First-principles data

At the r²SCAN level, MoPAs [Cmc2₁, #36] ((001)-plane biaxial strain: -1.5%) shows a cell parameter a of 3.155 Å, a lattice parameter b of 11.34 Å, a c-axis length of 5.210 Å, a ρ of 7.195 g cm⁻³, a mean NN distance of 2.343 Å and a d_min(P–first shell) of 2.286 Å.
According to BEEF-vdW, PbGeO₄ [P2₁/c, #14] has a B_0 of 152 GPa.
According to r²SCAN+SOC, AlB2-type CrB₂ [P6/mmm, #191] ((112̄0)-plane biaxial strain: +2.25%) has an electronic density of states near the Fermi level (within about 0.2 eV) of 0.376 states/eV per atom, a largest single-site spin moment (m_max) of 2.262 Bohr magnetons and a largest single-atom μ_orb (magnitude) of 0.011 Bohr magnetons. Measurements on unstrained CrB2 (hexagonal C32 (AlB2-type), P6/mmm) find an ordered moment of 0.5 μB (single crystal, for Cr, neutron scattering).
According to r²SCAN+D3(BJ), HfPtSSe₃ [P3m1, #156] (pressure: 3 GPa) has a cell parameter a of 3.661 Å, a c-axis length of 11.01 Å, a ρ of 8.353 g cm⁻³, a mean NN distance of 2.530 Å, a d_min(Se–first shell) of 2.489 Å and a distance from Se to its farthest first-shell neighbor of 2.653 Å.